| crystal | space group | system | observed | theory | remark | V/N [Å^3/atom] |
|---|---|---|---|---|---|---|
| GeSi5C2 | Amm2, #38 | external pressure of 1.5 GPa | - | vdW-DF3-opt2 | - | 15.1 |
| Mn3Pt2 | P4/mmm | - | - | PET-OMat-S (machine-learned potential) | not the ground state | 14.6 |
| InWN3 | P21/m | - | - | PBEsol | - | 15.2 |
| Ag2HgGeS4 | I-42m, #121 | - | - | PBEsol+D3(BJ) | - | 21.9 |
| Pt2Te | P6_3/mmc, #194 | +4.5% uniaxial strain parallel to [1-100] | - | PBEsol | - | 19.3 |
| Zr2Co2NiPd | C2/m, #12 | - | - | r2SCAN | - | 14.4 |
| BaSr2GaO | P4/mmm, #123 | - | - | revTPSS | - | 28.4 |
| Hf2SnVO8 | Cmm2, #35 | - | - | HSE06 | - | 11.7 |
| L12 NbRu3 | Pm-3m | -2.4% biaxial strain in the (111) plane | - | optB88-vdW | - | 14.3 |
| β-beryllia | - | external pressure of 5 GPa | BeO (P42/mnm) at ambient pressure: volume 6.97 Å³/atom (diffraction) | r2SCAN | - | 7.0 |
| Ba2Er2O5 | C2/m, #12 | (010) biaxial strain, ε = +2.25% | - | PET-OMat-S+D3(BJ) (machine-learned potential) | - | 17.5 |
| CaGe2Si2 | P6_3/mmc, #194 | - | - | PBEsol | - | 19.9 |
| Y2VPO8 | I-4m2 | - | - | r2SCAN | - | 12.7 |
| NaInS2 | P3m1, #156 | - | NaInS2 (R-3m): volume 20.76 Å³/atom (diffraction) | PBEsol | - | 23.0 |
| Fr2NaGaF6 | Fm-3m, #225 | - | - | r2SCAN+D4+SOC | - | 17.0 |
| Pt4Rh6LiAu | I4/mmm, #139 | - | - | HSE12s | - | 14.2 |
| Sc2GaAlN4 | I-4, #82 | (001) biaxial strain, ε = +0.8% | - | r2SCAN | - | 12.7 |
| CaCu2O3 | Pmmn, #59 | - | - | HISS | - | 12.2 |
| MnGa2In6 | P-62m | - | - | r2SCAN | - | 23.0 |
| Ba2CuSi | R3m, #160 | - | - | HSE06 | - | 38.3 |
| C15 TiCo2 | - | - | volume 12.55 Å³/atom (diffraction) | PET-MAD-S 1.6 (machine-learned potential) | - | 11.8 |
| Mg2Al5In | C222, #21 | - | - | HSE06 | - | 18.8 |
| TiRuTe | F-43m | - | - | PBEsol | - | 18.6 |
| cubic sodium antimonide | - | (001) biaxial strain, ε = +0.75% | unstrained Na3Sb (P63/mmc): volume 29.48 Å³/atom (diffraction) | r2SCAN | - | 25.8 |